Calculated properties

When a (010)-oriented K<sub>2</sub>HgTe<sub>2</sub> surface (C2/m) (7.0 Å thick film) is calculated with r2SCAN+D3(BJ)-ATM, the surface energy is 0.19 J/m2.

We ran r2SCAN on TbScGe (I4/mmm) and found that its magnetization M is 2.33 μB per atom.

We ran HISS on a (110)-oriented SrMg<sub>2</sub>Bi<sub>2</sub> surface (C2/m) (9.0 Å thick film) (remark: doubtful: it includes the strain energy of another functional's geometry) and found that its surface energy is 0.45 J/m2.

We ran r2SCAN+rVV10+SOC on the (110) surface of Y4CN (Imma) (7.5 Å film) and found that its electronic density of states near the Fermi level (within about 0.2 eV) is 0.798 states/eV per atom.

When Sb substituting for Tc (Sb<sub>Tc</sub>) in Ag<sub>2</sub>TcI<sub>6</sub> (R-3) (1 of 4 replaced) is calculated with r2SCAN+rVV10, the lattice parameter along the a axis is 7.267 Å, the lattice constant c is 19.30 Å, the avg. dopant–NN distance (6 neighbors) is 3.014 Å and the relative change in volume per atom is 3.347 %.

When Y<sub>8</sub>CoAgAu (Cm) is calculated with PBEsol, the ΔE<sub>f</sub> is -0.25 eV atom⁻¹.

We ran PET-MAD-S 1.6 (machine-learned potential) on a neutral S-on-Sn antisite in PbSn4S5 (I4) (30-atom cell, from the pure elements) and found that its formation energy E<sub>f</sub> is 0.79 eV.

We ran MACE-MPA-0 (machine-learned potential) on palmierite-type Ba<sub>3</sub>Nb<sub>2</sub>O<sub>8</sub> and found that its average volume per atom is 18.4 Å3/atom. Experimentally, it has a volume of 17.29 Å³/atom (diffraction).